DFT results

| Compound | Symmetry | System | Functional | Remark | Result | measured |
|---|---|---|---|---|---|---|
| Mg2SiO4 | Fd-3m | - | MACE-MPA-0 (machine-learned potential) | - | bulk modulus 161 GPa | bulk modulus = 182 GPa (ringwoodite, extrapolated value) |
| ordered In0.5Ga0.5S0.75Se0.25 | Pm | Pb at the In position (next to 1 Ga, 2 S and 1 Se), 1/8 substitution | DFT-PBEsol | doubtful: it includes the strain energy of another functional's geometry | substitution energy 1.01 eV | - |
| Si3CSn2 | Imm2 | (010) surface, 17.7 Å film | rSCAN | doubtful: it includes the strain energy of another functional's geometry | surface energy 1.23 J/m² | - |
| ordered Hf0.75Zr0.25Se2 | P-3m1 | ultrathin sheet, layer count 1 | PBE+D3(BJ) | - | electron affinity 5.03 eV | - |
| zinc-blende GaAs | F-43m | (110) surface, 14.2 Å film | HSE06@PBE | - | calculated smallest direct gap 1.310 eV | bulk GaAs (F-43m): band gap = 1.4 eV (300 K) |
| tetradymite-type Sb2SeTe2 | - | ultrathin sheet, 2L | HSE03 | - | calculated smallest direct gap 0.590 eV | bulk Sb2SeTe2 (R-3m): band gap = 0.34 eV (296 K, optical transmission) |
| SnSi2Ge3 | Cm | - | DFT-HSE06 | - | calculated band gap 0.81 eV | - |
| La3Si2N3O4 | Immm | F substituting for O (next to 5 La and 1 Si), 12.5% F | DFT-PBE | - | lattice constant a 3.587 Å; lattice constant b 3.808 Å; lattice constant c 21.62 Å; mean distance from the doped site to its 6 nearest neighbours 2.679 Å; change in volume per atom 2.082 % | - |